DFT results

DFT-r2SCAN gives MgS (P42/mnm) (-1% biaxial strain in the (110) plane) (remark: without LO-TO splitting) an ω$_{max}$(Γ) of 380 cm⁻¹. When unstrained MgS (Fm-3m) is measured, the highest zone-centre phonon is 240 cm⁻¹ (infrared spectroscopy). DFT-PBEsol gives ordered AlP$_{0.5}$Sb$_{0.5}$ (P3m1, trigonal) (+3% (0001) biaxial strain, out-of-plane dimension fixed) (remark: without LO-TO splitting) an ω$_{max}$(Γ) of 391 cm⁻¹. DFT-PBEsol gives InAl4AsSb4 (R3m) (on the lattice of GaAl4AsSb4) (remark: without LO-TO splitting) an ω$_{max}$(Γ) of 367 cm⁻¹. GFN1-xTB (tight binding) predicts that alpha-Sn (Fd-3m, cubic) (remark: without LO-TO splitting) has an ω$_{max}$(Γ) of 213 cm⁻¹. Experiment gives Sn (diamond cubic (alpha-Sn), Fd-3m) a highest zone-centre phonon of 198 cm⁻¹ (film, 300 K, Raman spectroscopy).